First-principles data

β′-molybdenum trioxide, +6.75% shear deformation between [010] and [001] / DFT-HSE06 / theoretical direct band gap 2.899 eV; vs expt.: MoO3 (orthorhombic alpha-MoO3, Pnma): smallest direct gap = 3.2 eV (nanostructure, diffuse reflectance spectroscopy)
Zr₂N₂Se (P6₃/mmc), at 8 GPa / HISS / theoretical direct band gap 3.016 eV
Ga₄MgO₇ (C2/c) / DFT-HSE06 / theoretical direct band gap 4.510 eV
HgCd₄S₅ (I-4) / DFT-PBEsol / theoretical direct band gap 0.679 eV